Within r²SCAN, monoclinic Ba2Cu2Cd2S5 (space group C2/m, no. 12) is found to have a calculated VBM–CBM gap of 1.49 eV. When Ba2Cu2Cd2S5 (C2/m) is measured, the band gap is 2.21 eV (UV-vis diffuse reflectance).

Within GGA-PBEsol, tetragonal SrFeMnSi2 (space group I-4m2, no. 119) is found to have a magnetic moment per atom of 0.53 μ_B/atom.

orthorhombic BaCd2O3 (space group Immm, no. 71) was studied in AM05, where its formation energy from the elements equals -1.58 eV/atom.

Within GGA-PBEsol, rhombohedral Sn4SSeTe2 (space group R3m, no. 160) (+2.4% (11-20) biaxial strain) is found to have an average in-plane stress (tensile positive) of 1.615 GPa.

cubic Ba4Zr3PbO12 (space group Im-3m, no. 229) (-1.6% axial strain in the [111] direction) was studied in r2SCANh, where its calculated lowest direct bandgap equals 3.905 eV, its energy relative to the unstrained structure equals 2.709 meV atom⁻¹ and its σ_uniaxial (tensile > 0) equals -3.643 GPa.

Within LDA, cubic Cu3AsS4 (space group P-43m, no. 215) is found to have a N(E) within ~0.2 eV of E_F of 0.281 states/eV per atom.

orthorhombic Ta2O5 (space group Cmmm, no. 65) was studied in GGA-PBEsol, where its maximum distance from Ta to its first-shell neighbors equals 2.195 Å.

orthorhombic Mo3Rh2Cu3 (space group Amm2, no. 38) was studied in HSE06, where its N(E) within ~0.2 eV of E_F equals 0.754 states/eV per atom.

Within r²SCAN, ZrGe (space group Cmcm) is found to have a bulk modulus K of 131 GPa.

rhombohedral CaB2GeO6 (space group R-3, no. 148) was studied in r²SCAN, where its mean atomic volume equals 10.1 Å³/atom.

orthorhombic Pb3SnS2Se2 (space group Cmmm, no. 65) was studied in HSE06 (remark: doubtful: the gap is so narrow that the bands may be inverted), where its CBM effective mass equals 0.15 m₀.

Within GGA-PBEsol, tetragonal Ag2ScInS4 (space group I-4, no. 82) ([001]–[100] shear strain: +2.4%) is found to have a lowest zone-centre optic mode frequency (negative when imaginary) of 30.98 cm⁻¹, a direction-averaged optical dielectric constant of 7.168 and a directionally averaged long-wavelength refractive index of 2.677.

Within optB86b-vdW, L12 Pt3Ag (space group Pm-3m) (+2% uniaxial strain along [110]) is found to have a N(E) within ~0.2 eV of E_F of 0.946 states/eV per atom, an average electron speed at the Fermi level of 4.092 10⁵ m/s, an energy relative to the unstrained structure of 3.068 meV atom⁻¹ and a σ_uniaxial (tensile > 0) of 2.896 GPa.

Within GGA-PBEsol, tetragonal PbZn3S4 (space group I-42m, no. 121) is found to have a CBM effective mass of 0.36 m₀.

CsHF (space group C2/m) was studied in GGA-PBEsol (remark: without LO-TO splitting), where its highest optical phonon frequency at Γ equals 3972 cm⁻¹.

Within GGA-PBEsol, monoclinic MnHgCl2 (space group C2/m, no. 12) is found to have a max. atomic spin moment m_s of 4.393 μB.

Within r²SCAN, BeCdSn2Sb4 (space group I-42m) is found to have a maximum phonon frequency at Γ (simulation cell) of 451.5 cm⁻¹.

Be2ZnCd3Te6 (space group P1) was studied in HSE06, where its m_h* (harmonic average over directions) equals 0.272 m₀ and its enthalpy of mixing ΔH_mix from the Cc end members BeCd2Te3 and BeZn2Te3 equals 4.102 meV atom⁻¹.

Within HSE06+D3, 1T-HfS2 (space group P-3m1, no. 164) (under 2 GPa pressure) is found to have a calculated lowest direct bandgap of 2.718 eV.

Within MN12-SX, rhombohedral InGa5P6 (space group R3, no. 146) is found to have a calculated lowest direct bandgap of 1.946 eV.

Within GGA-PBEsol, rhombohedral In4GaAsBi4 (space group R3m, no. 160) (remark: metallic, and in good metals electrons carry most of the heat; the lattice part leaves out scattering by electrons, so may be too high) is found to have a lowest zone-centre optic mode frequency (negative when imaginary) of 18.71 cm⁻¹ and a κ_L (⊥ c, 300 K) of 2.365 W/(m·K).

trigonal CsPbIrH6 (space group P3m1, no. 156) was studied in PBEsol+SOC, where its m_h* (harmonic average over directions) equals 1.816 m₀.

Within PET-MAD-S 1.6 (machine-learned potential), tetragonal LiCuGa2Se4 (space group I-4, no. 82) (+1.5% axial strain in the [110] direction) is found to have a mean atomic volume of 22.7 Å³/atom.

Within PET-OMat-S (machine-learned potential), orthorhombic TiCrSn2O8 (space group Immm, no. 71) is found to have a maximum phonon frequency at Γ (simulation cell) of 748.0 cm⁻¹.